Calculated properties

| Formula | Space group | System | Theory | Remark | Result | measured |
|---|---|---|---|---|---|---|
| Si2C3 | #74 | - | HISS | - | calculated band gap 0.00 eV | - |
| C8H8Fe2N8O4S2 | #2 | at a pressure of 0.5 GPa | PET-OMat-S+D3(BJ) (machine-learned potential) | doubtful: a label or description may not fit the structure that was computed | lowest optical phonon at the zone centre (negative if imaginary) 48.62 cm⁻¹ | - |
| Fe5PtPdNi | Amm2 | - | DFT (PBEsol) | - | volume 12.2 Å³ per atom | - |
| Ru2NdAsP | #107 | - | PET-OMat-S (machine-learned potential) | - | formation energy -0.87 eV per atom | - |
| MnPd4Pt | C2/m | +3% biaxial strain in the (001) plane, other dimensions held | mTASK | - | density of states within about 0.4 eV of the Fermi level 0.945 states/eV per atom; largest spin moment on one atom 4.428 μB | - |
| ordered Cd0.5Hg0.5Se | #123 | - | HSE03 | - | calculated band gap 0.00 eV | - |
| Pt2Ni3AgAl6 | Amm2 | - | r2SCAN meta-GGA | - | density of states within about 0.4 eV of the Fermi level 0.316 states/eV per atom | - |
| Mn3Cu | Pmmn | - | MACE-MPA-0 (machine-learned potential) | - | volume 11.9 Å³ per atom | - |
| Fe2VScC | #123 | - | PET-OMat-S (machine-learned potential) | - | elastic constant C44 42.18 GPa; Poisson's ratio (Hill average) 0.310; longitudinal speed of sound in a polycrystal 6.177 km/s; transverse speed of sound in a polycrystal 3.241 km/s; elastic Debye temperature 471.2 K | - |
| C8H4I2O2 | #15 | using the C8H4Br2O2 cell parameters | r2SCAN+D3(BJ) | - | mean distance to the nearest neighbour 1.304 Å; mean distance from the I site to its first shell of neighbours 2.059 Å | - |
| Ti5N4 | #87 | - | TM | doubtful: it includes the strain energy of another functional's geometry | formation energy -1.72 eV per atom | - |
| Ni2Mn | #8 | - | r2SCAN meta-GGA | - | formation energy -0.15 eV per atom | - |
| laitakarite (Bi4Se3) | #166 | uniaxial ε_[11-20] = +2.4%, ε_⊥ = 0 | HSE06+D3(BJ) | - | energy relative to the unstrained cell 4.790 meV/atom; uniaxial stress, positive in tension 2.175 GPa | - |
| ordered In0.4Ga0.6As | #44 | - | r2SCAN meta-GGA | - | volume 24.9 Å³ per atom | - |
| Mg2HgBN3 | I4/mmm | - | r2SCAN meta-GGA | - | density of states within about 0.4 eV of the Fermi level 0.153 states/eV per atom; shear modulus (Hill average) 22.12 GPa; Young's modulus (Hill average) 62.48 GPa; elastic constant C11 136.6 GPa; elastic constant C12 134.2 GPa; elastic constant C13 92.07 GPa | - |
| AlB2-type HfB2 | - | +3% uniaxial strain parallel to [0001] | DFT-LDA | - | calculated band gap 0.00 eV | unstrained HfB2 (P6/mmm): band gap 0 eV (a metal, no gap) |
| PdAgNi8La4Sb6 | #121 | - | DFT (PBEsol) | - | formation energy -0.67 eV per atom | - |
| Na2ScTiO4 | P2/m | - | DFT (PBEsol) | - | density of states within about 0.2 eV of the Fermi level 0.371 states/eV per atom; spin polarisation near the Fermi level 65.22 %; largest spin moment on one atom 0.690 μB | - |
| Co2NbSb | #225 | - | PBEsol+DMFT | - | largest lasting moment of a d shell in the paramagnet 0.414 μB; largest instantaneous moment of a d shell 1.697 μB; mass enhancement of the quasiparticles 1.558 | - |
| AuCaP | #119 | - | HSE06 hybrid DFT | - | volume 21.4 Å³ per atom | AuCaP (P63/mmc): volume 20.47 Å³/atom (diffraction) |
| Mo8Ni | I4/mmm | on the lattice of V8Ni | HSE06 hybrid DFT | - | density of states within about 0.2 eV of the Fermi level 0.590 states/eV per atom | - |
| C3H6CrN2O6 | #11 | - | r2SCAN+rVV10 | - | lattice constant a 7.473 Å; lattice constant b 6.350 Å; lattice constant c 8.164 Å; density 2.023 g/cm³; mean distance to the nearest neighbour 1.194 Å; β of the conventional cell 112.4 ° | - |
| PbCuDy | #129 | - | HISS | doubtful: it includes the strain energy of another functional's geometry | energy relative to the F-43m order -263.4 meV/atom | - |
| ZnCu2GeSe4 | #31 | - | HSE06 hybrid DFT | - | onset of strong absorption (10 per μm) 2.079 eV; reflectance at 589 nm 27.90 %; refractive index at 589 nm 3.158; extinction coefficient at 589 nm 0.481; refractive index at 193 nm 2.525; extinction coefficient at 193 nm 1.586 | - |